Computed values

DFT (PBE) gives InGaN2 (P4/mmm) (remark: doubtful) an electronic density of states near the Fermi level (within about 0.2 eV) of 0.099 states/eV per atom.

In experiments on ZnO (P63mc), the volume is 11.80 Å³/atom (diffraction). AM05 predicts that rock-salt zinc oxide has a cell volume per atom of 10 Å³ per atom.